- K₂Fr₂Br₃Cl (Pm): r2SCAN meta-GGA calculated bandgap energy 4.63 eV
- Al₂InAs₂Sb (Cm): HSE06 hybrid DFT calculated bandgap energy 0.82 eV
- ZnCdSSe (Pmm2): revTPSS calculated bandgap energy 1.13 eV; vs observed: Cd0.5Zn0.5S0.5Se0.5 (wurtzite, P63mc): band gap = 2.43 eV (film, 300 K, optical transmission)
- ZnHf₄GeC₂ (P6̄m2): optB86b-vdW calculated bandgap energy 0.00 eV